- monoclinic Pt2Ru4TaW (C2/m): PET-MAD-S 1.6 (machine-learned potential) arithmetic mean of the Voigt and Reuss shear moduli 149.5 GPa, E_Hill 378.8 GPa, Hill-averaged Poisson ratio 0.267, polycrystalline longitudinal sound velocity 5.340 km/s, transverse wave speed cT in a polycrystalline solid 3.011 km/s, Debye characteristic temperature from elastic data 408.1 K
- orthorhombic OSiSr3 (Imma): mTASK theoretical band gap 1.15 eV; vs experiment: OSiSr3 (Pnma): optical gap 0.84 eV (from a Tauc plot for a direct gap, at room temperature, by diffuse reflectance, on a pressed powder)
- monoclinic BaPbS4Sr2 (P2/m): LDA hole effective mass mh* harmonically averaged over directions 0.655 m₀
- orthorhombic AlSiTa (Fdd2): PBEsol electronic DOS in a window of about ±0.2 eV centered on the Fermi energy 0.309 states/eV per atom, arithmetic mean of the Voigt and Reuss shear moduli 101.4 GPa, E_Hill 253.6 GPa, direction-averaged Drude plasma frequency 4.243 eV, product of resistivity and electron mean free path, averaged over directions 16.83 10⁻¹⁶ Ω m², Hill-averaged Poisson ratio 0.250
- hexagonal Cu2Ti (P6/mmm): EAM (force field) arithmetic mean of the Voigt and Reuss shear moduli 43.30 GPa, E_Hill 114.0 GPa, elastic stiffness constant C11 190.5 GPa, elastic stiffness constant C12 78.84 GPa, elastic stiffness constant C13 47.98 GPa, elastic stiffness constant C33 200.4 GPa
- Na2Be2PAs (P-6m2): rSCAN me* 0.54 m₀
- PdIn (Pm-3m): LDA electronic DOS in a window of about ±0.4 eV centered on the Fermi energy 0.331 states/eV per atom
- cubic Mg6O8Zr (Fm-3m): HSE06 theoretical band gap 6.24 eV
- Na4Ca4AsP3 (P-43m): r2SCAN V/N 26.2 A^3/atom
- 4H-zinc sulphide (P63mc), ε_biax = +1.2% in the (0001) plane: PBEsol energy relative to the unstrained structure 2.444 meV per atom, mean in-plane stress (negative in compression) 1.834 GPa
- In2SSe2 (Cc): PBEsol transverse wave speed cT in a polycrystalline solid 1.646 km/s, Debye characteristic temperature from elastic data 179.6 K
- tetragonal ordered NiGa0.25Al0.75 (P4/mmm): OFR2 (remark: doubtful: it includes the strain energy of another functional's geometry) ΔEf -0.59 eV/atom
- alpha-Ti (P63/mmc), +2% uniaxial strain along [0001], other dimensions held: PBEsol product of resistivity and electron mean free path in the ab plane 13.18 10⁻¹⁶ Ω m², bulk resistivity × MFP, c direction 9.803 10⁻¹⁶ Ω m², energy relative to the unstrained structure 3.889 meV per atom, longitudinal stress in uniaxial tension (+) or compression (−) 3.666 GPa
- rhombohedral yttrium oxybromide (R-3m): r2SCAN+D3(BJ) theoretical band gap 4.10 eV
- Sb2Te5 (Fdd2): PBEsol theoretical band gap 0.57 eV
- CsBiSe2 (R3m): HSE06 theoretical band gap 1.57 eV
- monoclinic ordered Ta0.5Nb0.5W (C2/m): SevenNet-l3i5 (machine-learned potential) (remark: without LO-TO splitting) top zone-centre optical mode 220 1/cm
- BaMgTe2 (P4/mmm): SCAN+rVV10 (remark: doubtful: the cell and its end members may not have kept one structure) mixing enthalpy with respect to Fm-3m BaTe and Fm-3m MgTe 263.6 meV per atom
- 1T-hafnium diselenide: rVV10 (remark: without LO-TO splitting) top zone-centre optical mode 206 1/cm
- cubic CrIr3 (Pm-3m): HSEsol V/N 13.5 A^3/atom
- Sc3HfSb2C2 (P3m1): PBEsol lowest zone-center optical phonon frequency (negative if imaginary) 59.53 1/cm
- triclinic ordered Hf0.5Zr0.5Ta0.5Nb2.5S6 (P1): LDA (remark: doubtful: it includes the strain energy of another functional's geometry) ΔEf -1.24 eV/atom
- hexagonal CuGa2PtTi2 (P-6m2): SevenNet-l3i5 (machine-learned potential) (remark: without LO-TO splitting) top zone-centre optical mode 235 1/cm
- Ga2BiSbO8 (Immm): r2SCAN ΔEf -1.57 eV/atom